Calculations on Y2Se3 [Fddd] with hybrid DFT (HSE06) yield a calculated least direct gap of 2.11 eV. Calculations on CuInSe₂ grown at 600 °C (anion share 1, Cu share 0.8) with Zn at a doping level of 10^17.2 cm⁻³ with VASP (PBEsol with hybrid band edges) yield a log10 of the holes per cm³ of 17.07, an acceptor level of 0.0386 eV and a supersaturation of -0.801 eV. With BEEF-vdW, we obtain for interstitial H in PrPdCu4 [F-43m] (remark: 4f moments left out) a binding energy of one added H atom of -0.10 eV, a volume that one added H atom takes up of 3.6 Å³ and a change of the cell's net moment with one H atom added of 0.00 μB. Calculations on PbI2 [Pmmn] with DD-RSH-CAM with spin-orbit coupling yield a calculated excess of the least direct gap over the band gap by DD-RSH-CAM of 0.09 eV. With DFT (r2SCAN), we obtain for Heusler Co₂ZrSn a largest atomic moment of 1.25 μB, a magnetisation of 0.38 T, a size of the spin polarisation at Fermi level of 100 % and a lead of parallel spins over the best other order of 119 meV per magnetic atom. When it is measured, the saturation moment per atom is 0.41 μB. Calculations on BaPbGaF7 [P-1] with DFT (r2SCAN) yield a density of 5.92 g/cm³, an energy above competing phases of -5 meV/atom and a cohesive energy of 4.63 eV/atom. With DFT (PBEsol), we obtain for +2%-strained GaAs with one In atom knocked off its site an energy of the Frenkel pair of 4.52 eV. Calculations on CsNO2 [Cmcm] with r2SCAN+rVV10 yield a formation energy of -1.0 eV/atom. In experiments on CsNO2 (cubic, Pm-3m), the formation enthalpy is -369.4 kJ/mol (298 K).